First-principles data

Mg2CdHgTe4 (Cm), +1.5% biaxial strain in the (001) plane, other dimensions held by mBJ → electron band mass 0.19 m_e
IrNdGe$_{3}$ (I4mm, tetragonal) by DFT-PBEsol → formation energy -0.72 eV per atom
strontium titanate (R3m, rhombohedral) by DFT-PBEsol → volume 11.8 Å³ per atom [expt.: SrTiO3 (Pm-3m): volume = 11.91 Å³/atom (diffraction)]
K2HfF6 (C2/c), +2% biaxial strain in the (001) plane, other dimensions held by HSE06@PBE → calculated minimum direct band gap 9.196 eV
PbZn2N2 (P-3m1) by PET-OMAD-S (machine-learned potential) → formation energy 0.26 eV per atom
Cu2ZrPd (P4/mmm) by EAM (force field) → volume 14.9 Å³ per atom
In2Al2AsSb3 (Imm2), at 0.5 GPa by DFT-r2SCAN → mean density of states in a window of roughly ±0.2 eV centred on E$_{F}$ 0.443 states/eV per atom
Li8HfO6 (R-3) by DFT-PBE (remark: doubtful: it includes the strain energy of another functional's geometry) → formation energy -2.19 eV per atom
wurtzite indium antimonide by DFT-r2SCAN → B$_{0}$ 43 GPa [expt.: InSb (zincblende, F-43m): bulk modulus = 47 GPa]
cubic zinc telluride, +1% equibiaxial strain in (001), other strain components zero by HSE06@PBE → calculated energy gap 1.77 eV [expt.: unstrained ZnTe (F-43m): band gap = 2.26 eV (298 K)]
NiAs-type titanium monosulfide, -1.5% [11$\bar{2}$0] uniaxial strain by vdW-DF-C09 → mean density of states in a window of roughly ±0.2 eV centred on E$_{F}$ 0.511 states/eV per atom, strain energy 1.636 meV/atom, stress along the uniaxial loading direction (positive for tension) -2.678 GPa
B2 IrAl (Pm$\bar{3}$m, cubic), constrained to the AlCu lattice by DFT-PBEsol → mean Fermi velocity ⟨v$_{F}$⟩ 4.915 10⁵ m/s
rocksalt aluminum nitride by DFT (LDA) → VRH shear modulus G 242.8 GPa, isotropic Young's modulus in the Voigt–Reuss–Hill (VRH) scheme 559.1 GPa, stiffness matrix element C11 466.8 GPa, stiffness matrix element C12 167.8 GPa, stiffness matrix element C44 336.0 GPa [expt.: AlN (P63mc): shear modulus = 130.8 GPa, Young's modulus = 320 GPa (ceramic, hot isostatically pressed)]
MgCu2-type Zn$_{2}$Zr by DFT-PBE → volume 16.9 Å³ per atom [expt.: volume = 16.86 Å³/atom (diffraction)]
PbBaH$_{6}$ (R$\bar{3}$m, rhombohedral) by DFT-PBE → volume 14.1 Å³ per atom
LaCd$_{2}$SbO$_{6}$ (R$\bar{3}$, rhombohedral) by DFT-PBE → calculated minimum direct band gap 2.084 eV
HfZrTi2O8 (P2), +1% uniaxial strain along [010] by DFT-PBEsol → electron band mass 2.03 m_e
collapsed tetragonal CaFe2As2 (I4/mmm) by PET-OMat-S (machine-learned potential) → volume 16.6 Å³ per atom
SbTaCl8 (Cmmm) by GLLB-SC → electron band mass 0.67 m_e
CaZn2P2 (P-3m1), +0.75% biaxial strain in the (11-20) plane by GLLB-SC → reciprocal of the direction-averaged inverse hole effective mass 0.258 m_e
tungsten diarsenide (I4/mmm, tetragonal) by DFT-PBE → volume 18.8 Å³ per atom
AlBP$_{2}$ (P$\bar{6}$m2, hexagonal), at a pressure of 1.5 GPa by DFT-r2SCAN → calculated energy gap 0.00 eV
YGaIn$_{3}$N$_{5}$ (R3m, rhombohedral) by PET-OMat-S (machine-learned potential) (remark: without LO-TO splitting) → highest optical phonon frequency at Γ 633 cm^-1
Ni3Sn-type lanthanum trialuminide (P6$_{3}$/mmc, hexagonal) by DFT-r2SCAN → volume 22.4 Å³ per atom
NbSSe, sheet, +1.5% uniaxial strain in its plane, at right angles to a shortest lattice vector by DFT-r2SCAN (remark: doubtful) → electron work function 5.77 eV
InSe (I4/mcm) by DFT-PBE → mass density 5.539 g cm⁻³, ⟨d$_{NN}$⟩ 2.846 Å, lattice constant a 8.218 Å, lattice parameter c 6.882 Å, ⟨d$_{NN}$⟩ (Se site, 2-fold coordination) 2.648 Å [expt.: InSe (phase not stated): density = 5.55 g/cm³]
β-Fe2PO5 (I41/amd), +0.8% uniaxial strain along [001] by DFT-r2SCAN → net magnetic moment μ 0.00 μ_B/atom
BiAuSe$_{2}$ (P3m1, trigonal) by PBE+D3(BJ) → mean density of states in a window of roughly ±0.2 eV centred on E$_{F}$ 0.255 states/eV per atom, mean Fermi velocity ⟨v$_{F}$⟩ 4.116 10⁵ m/s
ZnCdMgSe$_{3}$ (P3m1, trigonal) by SevenNet-l3i5 (machine-learned potential) → B$_{0}$ 47 GPa
ordered Mg$_{0.5}$Zn$_{0.5}$O (R$\bar{3}$m, rhombohedral), (0001) biaxial strain, ε = +0.8% by MACE-MPA-0 (machine-learned potential) → strain energy 1.311 meV/atom, mean biaxial stress (tension positive) 2.616 GPa
Zn$_{2}$Mn$_{4}$Cs$_{2}$O$_{7}$ (P4$_{2}$/mnm, tetragonal) by DFT-r2SCAN → net magnetic moment μ 0.00 μ_B/atom
WMoP2As2 (Cm), -1% uniaxial strain along [001] by DFT-PBEsol → maximum distance from W to its first-shell neighbors 2.581 Å, mean transverse normal strain 0.261 %